Ta8Nb2Pd [No. 12], +1.6% uniaxial strain along [010]; r²SCAN; electronic density of states near the Fermi level (within about 0.4 eV) 0.928 states/eV per atom; strain energy 2.272 meV per atom; uniaxial tensile stress (negative in compression) 2.578 GPa
Sr2Pt4SnGeSi2 [No. 115], at 4 GPa; PET-MAD-S 1.6 (machine-learned potential); average volume per atom 19.1 A^3/atom
CoPd6Al [P4/mmm]; r²SCAN (remark: not the ground state); mass density 10.45 g/cm3; mean NN distance 2.723 Å; a 3.861 Å; lattice parameter c 7.722 Å; average of the 12 shortest interatomic distances from the Pd site 2.730 Å
Ru8Si [No. 139], -2.4% uniaxial strain along [110]; HSE06; calculated bandgap 0.00 eV
C24H20O4 [No. 14]; r²SCAN+D4; average volume per atom 9.1 A^3/atom [measured: volume = 9.59 Å³/atom (270 K, diffraction)]
VTi2Pt2S10 [No. 164]; HSE06+D3(BJ); net magnetization 0.07 μB/atom
Li6PS5Cl argyrodite; PBEsol; E_f -1.10 eV/atom
Sc6Co2Ru3 [Immm]; SOGGA; average volume per atom 16.6 A^3/atom